DFT results

Li3BS3 (space group Pnma), neutral vacancy on the Li sublattice (V_{Li}) (site 2 of 2), relative to the pure elements, supercell of 28 atoms by WC (remark: doubtful: it includes the strain energy of another functional's geometry) -> energy of formation 3.45 eV
AuCu3-type YIn3(111), film thickness 10.5 Å by PET-OMAD-S (machine-learned potential) -> surface energy σ 0.77 J/m^2
KNaGeF6 (space group F-43m) by revPBE+D3(BJ) -> calculated E_gap 5.73 eV
reidite (ZrSiO4) (space group I41/a), (001) face, film thickness 13.1 Å by HSE06@PBE -> calculated minimum direct energy gap 6.344 eV
ordered GaSe0.75S0.25 (space group P3m1), substitutional Br on the S site (Br_{S}), 1/4 substitution by PBE+D3(BJ) (remark: doubtful: the moment doesn't fit the electron count, so bands are partly filled on this k-mesh) -> M_tot per cell 0.556 Bohr magnetons, maximum spin magnetic moment on a single atom 0.029 Bohr magnetons
HfTiGe2Si2 (space group F222), (110) surface, 6.5 Å film by PBEsol -> average distance from each atom to its closest neighbor 2.503 Å, film thickness measured between the outermost atomic centers 6.076 Å, shortest interatomic distance 2.424 Å
WGeSi (space group Fmm2), neutral Si-on-Ge antisite (next to 1 Ge, 4 Si and 5 W), 27-atom cell by PBE -> average outward displacement of the defect's nearest neighbors -0.026 Å, greatest distance moved by any host atom 0.035 Å
calcium antimonide (CaSb2) (space group P21/m), substitutional Pb on the Sb site (Pb_{Sb}) (6-fold site), 1/16 substitution by r2SCAN -> density of states within about 0.4 eV of the Fermi energy 0.214 states/eV per atom
InGaSeTe (space group C2) by PBE -> directionally averaged hole effective mass (harmonic mean) 0.450 m₀
manganese antimonide (MnSb), (10-10) thin film, approx. thickness 10 Å, Bi instead of the outermost Sb by PBEsol -> average distance from each atom to its closest neighbor 2.687 Å, geometric thickness (center to center of the outermost atoms) 9.538 Å, nearest-neighbour distance from a substitution site to the rest of the slab 2.763 Å
In2B3N5 (space group Imm2) by PET-OMAD-S (machine-learned potential) -> bulk modulus B0 238 GPa
BSb (space group F-43m), (110) surface, 9.2 Å film by vdW-DF-cx -> calculated E_gap 0.18 eV
LaAgPb5 (space group P4/mmm), Ca substituting for La, 1 in 4 by PBEsol -> lattice parameter along the a axis 5.000 Å, unit-cell parameter c 8.011 Å, average bond length at the dopant site (12 nearest neighbors) 3.440 Å, relative variation of the volume per atom -0.217 %
Ta2NbCN2 (space group Amm2), (010) surface, 9.2 Å film by PBEsol -> surface energy σ 3.59 J/m^2
Bi3SbTe6 (space group P1), substitutional As on the Te site (As_{Te}) (site 1 of 6), 1/18 substitution by r²SCAN+rVV10 (remark: doubtful: it includes the strain energy of another functional's geometry) -> substitution energy E_sub 1.07 eV
Ga3SbAs2 (space group P3m1), (11-20) surface, 8.4 Å film by PET-MAD-S 1.6 (machine-learned potential) -> surface energy σ 0.59 J/m^2
Sb, (0001) thin film, approx. thickness 15 Å, As instead of the outermost Sb by PBEsol -> average distance from each atom to its closest neighbor 2.857 Å, geometric thickness (center to center of the outermost atoms) 12.18 Å, nearest-neighbour distance from a substitution site to the rest of the slab 2.799 Å
lanthanum nickel carbide (LaNiC2), (010) thin film, roughly 9 angstroms thick, using the ordered phase's crystallographic axes, outermost carbon atoms replaced by silicon by PBEsol -> work function φ 4.24 eV
GaPN2O(010) (space group Cm), film thickness 13.2 Å by PBEsol -> VBM depth below vacuum 7.23 eV
NiAl, (110) film, about 12 Å thick, with Fe for the outermost Al by PBE -> density of states within about 0.2 eV of the Fermi energy 0.683 states/eV per atom, spin polarization near the Fermi level -42.19 %, maximum spin magnetic moment on a single atom 3.040 Bohr magnetons
intermetallic Ni2Al5(100) (space group C2/m), film thickness 13.3 Å by LDA -> work function φ 3.97 eV
GeSi2N4 (space group Pm), neutral vacancy on the Ge sublattice (V_{Ge}) (site 1 of 2), 28 atoms per supercell by HSE06 (remark: doubtful) -> calculated largest energy gap near the Fermi level 2.356 eV, M_tot per cell 4 Bohr magnetons
intermetallic W2Mo5, (001) thin film, slab thickness ca. 10 Å, Miller indices {411} in the underlying cubic lattice, Ta substitution at the outermost Mo positions by PBE -> density of states within about 0.2 eV of the Fermi energy 0.875 states/eV per atom
hafnium zirconium niobium nitride (HfZr3Nb2N6) (space group P-6m2), neutral Zr-on-Hf antisite defect (Zr_{Hf}), 48 atoms per supercell by r2SCAN -> density of states within about 0.4 eV of the Fermi energy 0.342 states/eV per atom
C16 Zr2Ni (space group I4/mcm) by WC -> density of states within about 0.4 eV of the Fermi energy 1.187 states/eV per atom
β-TaNO(001) (space group P21/c), film thickness 5.1 Å by LDA -> calculated minimum direct energy gap 1.844 eV; vs measured: bulk TaNO (P21/c): smallest direct gap = 2.67 eV (powder, optical)
B20 RhGe(001), film thickness 4.8 Å by PBE (remark: doubtful) -> density of states within about 0.2 eV of the Fermi energy 0.323 states/eV per atom
sodium tin sulfide (Na4SnS4) (space group P-421c), (001) face, film thickness 10.5 Å by PET-OMAD-S (machine-learned potential) -> surface energy σ 0.38 J/m^2
intermetallic Ta2NbAl9(100) (space group C2/m), film thickness 20.4 Å by LDA -> density of states within about 0.2 eV of the Fermi energy 0.342 states/eV per atom
TlAlPAs(11-20) (space group P3m1), film thickness 10.3 Å by r2SCAN -> average distance from each atom to its closest neighbor 2.450 Å, film thickness measured between the outermost atomic centers 9.163 Å, shortest interatomic distance 2.323 Å
ZrO2 (space group P42/nmc), (100) surface, 9.0 Å film by WC (remark: doubtful: it includes the strain energy of another functional's geometry) -> surface energy σ 1.50 J/m^2; vs measured: ZrO2 (tetragonal, P42/nmc): mean surface energy = 0.9 J/m² (powder, nanostructure, surface enthalpy, nanocrystalline, area from XRD crystallite size, oxide melt solution calorimetry)
ordered AlP0.4As0.6 (space group R3m) by SevenNet-0 (machine-learned potential) (remark: without LO-TO splitting) -> ω_max(Γ) 403 1/cm